C4H7O2N (P21): calculated and measured properties

Volume
- calculated, r2SCAN+rVV10: 8.14 Å³/atom
- expt.: 8.71 Å³/atom (295 K, diffraction)